Computed values

1. ThTcAl in #44: r2SCAN+rVV10 V/N 20 Å3/atom
2. Lu₆(BO₃)₄(CO₃)₂(C₂O₄) in #15: r2SCAN ρ_calc 5.35 g cm⁻³, ΔE vs. competing phases 49 meV per atom, cohesion energy 6.78 eV/atom
3. Pt₃CdGa₂ in #123: r2SCAN formation energy from the elements -0.5 eV/atom
4. phe-BeP₂N₄: optB86b-vdW ρ_calc 3.22 g cm⁻³, ΔE vs. competing phases -119 meV per atom
5. Y2PaNH4 in R3m: PBEsol, fully quasi-harmonic mean linear thermal expansion coefficient at 300 K (full QHA, PBEsol) 7.0 ×10⁻⁶ K⁻¹
6. ordered ZnSe₀.₂₅S₀.₇₅ in #215: r2SCAN total magnetic moment per atom 0.0 μ_B/atom
7. RhIrAl₂ in #225: phonons alone in PBEsol, at 300 K electron MFP at 300 K 57.2 nm
8. LuGaH in #63: r2SCAN+rVV10 total magnetic moment per atom 0.0 μ_B/atom
9. LiRh₂P₂ in #115, element: Rh: r2SCAN, initial state alone site-averaged Rh 3d5/2 BE (initial-state approximation) 307.87 eV, largest initial-state Rh 3d5/2 core-level shift between any two sites 0.10 eV
10. LiAlH₄ in #88, compare: structure: LDA volume V calculated within the local density approximation (LDA) 8.09 Å3/atom, LDA-calculated formation enthalpy ΔHf at 0 K -0.258 eV/atom [experiment: LiAlH4 (P21/c): volume = 11.47 Å³/atom (diffraction), formation enthalpy = -116.3 kJ/mol (298.15 K)]
11. MgTeO4 in Cmmm: r2SCAN+rVV10, averaged at 300 K direction-averaged hole mass 1.64 m_e
12. Sr₂OsN₃ in #44: r2SCAN maximum-to-median ratio of the three plasma frequency components, calculated with r2SCAN 6.1
13. NaBeF₃ in #9: r2SCAN+rVV10 formation energy from the elements -3.3 eV/atom
14. V₂O₅ in #43: r2SCAN+rVV10 total magnetic moment per atom 0.0 μ_B/atom
15. BiBr₃ in #71: r2SCAN+D4, averaged at 300 K direction-averaged hole mass 0.61 m_e
16. Zr₅Pd₃H in #193: r2SCAN formation energy from the elements -0.5 eV/atom